Computed values

We ran r2SCAN meta-GGA on the (100) surface of Mo2P in Pnma and found that its surface energy is 2.0 J/m2.
When the CaGa₄(101) surface in I4/mmm, no. 139 is calculated with r2SCAN meta-GGA, the work function is 3.3 eV.
We ran r2SCANh on Cu15BeB16PSe31 in P1 and found that its formation energy is -0.2 eV/atom.
When Mg₂RhH₆ in Fm3̄m, no. 225 is calculated with r2SCAN meta-GGA, the density is 3.67 g/cm³, the energy above competing phases is 72 meV/atom, the cohesive energy is 2.81 eV/atom and the states at Fermi level is 0.22 per eV per atom.
We ran DFT (PBEsol) on Mg₂₄Pt₁₆Zn₉ in R3m, no. 160 and found that its bulk modulus is 100 GPa.
We ran r2SCAN+rVV10 on AgMnF₉ in P3̄, no. 147 and found that its density is 4.20 g/cm³ and its cohesive energy is 2.92 eV/atom.
We ran DFT (PBEsol) on the (011) surface of Y5NiBi2 in Pnma (no spin) and found that its work function is 3.4 eV.
We ran r2SCAN meta-GGA on V₃Ni₉Cu₂ in Cmmm, no. 65 (remark: the magnetic order is undecided) and found that its largest atomic moment is 0.49 μB, its magnetisation is 0.00 T, its size of the spin polarisation at Fermi level is 0.00 % and its lead of parallel spins over the best other order is -3.9 meV per magnetic atom.
When Mg₂ZnO₃ in I4/mmm, no. 139 is calculated with r2SCAN meta-GGA, the bulk modulus is 175 GPa.
We ran the study of a defect (r2SCAN, against HSE06's band edges) on interstitial H in GaAlSb2 in R3m and found that its defect's formation energy in mid-gap, under the growth that favours it is 1.93 eV.
When Ba18Y11BiMo6O54 in C2/m is calculated with HSE06 hybrid DFT, the theoretical band gap is 0.9 eV.
We ran r2SCAN meta-GGA on SrCaBN₂H in Pnma, no. 62 and found that its bulk modulus is 65 GPa.
When the MgCuGe(101) surface in P4/nmm, no. 129 is calculated with r2SCAN meta-GGA, the surface energy is 1.0 J/m2.
We ran r2SCAN+rVV10 on 2H-LiTaS₂ and found that its bulk modulus is 92 GPa.
When BaSc₁₉As₁₃S₇ in Pmmm, no. 47 is calculated with r2SCAN meta-GGA, the shear modulus is 60 GPa and the Young's modulus is 147 GPa.
When AgBe₆Au₁₁O₂₄ in P1̄, no. 2 is calculated with G0W0 from r2SCAN, the theoretical band gap by G0W0 is 2.49 eV.
In experiments on NaInO2 (R-3m), the band gap is 3.9 eV (rhombohedral delafossite, powder, diffuse reflectance spectroscopy). We ran DD-r2SCANH with spin-orbit coupling on NaInO₂ in R3̄m, no. 166 and found that its theoretical band gap is 5.0 eV.
Experiment gives NaCuO2 (C2/m) a volume of 11.45 Å³/atom (diffraction). We ran r2SCAN+U on NaCuO₂ in Pnnm, no. 58 and found that its volume is 11 Å³/atom.
When Rb2LiGdH6 in Fm-3m is calculated with r2SCAN meta-GGA, the shear modulus is 13 GPa and the Young's modulus is 31 GPa.
We ran r2SCAN+rVV10 on the HgBe₂Te₃(101) surface in Cc, no. 9 and found that its surface energy is 0.4 J/m2.
We ran r2SCAN+rVV10 on La₂PbBi in I4₁/amd, no. 141 and found that its density is 8.25 g/cm³, its energy above competing phases is 15 meV/atom, its cohesive energy is 4.56 eV/atom and its states at Fermi level is 0.54 per eV per atom.
We ran r2SCAN meta-GGA on the Zn₂Ti₃O₈(001) surface in P1̄, no. 2 and found that its surface energy is 0.9 J/m2.
When the (110) surface of TiVN in I-4m2 is calculated with r2SCAN meta-GGA, the work function is 3.2 eV.
When AcO in R3m, no. 160 is calculated with r2SCAN+rVV10 (remark: the magnetic order is undecided), the largest atomic moment is 0.06 μB, the magnetisation is 0.02 T and the size of the spin polarisation at Fermi level is 8 %.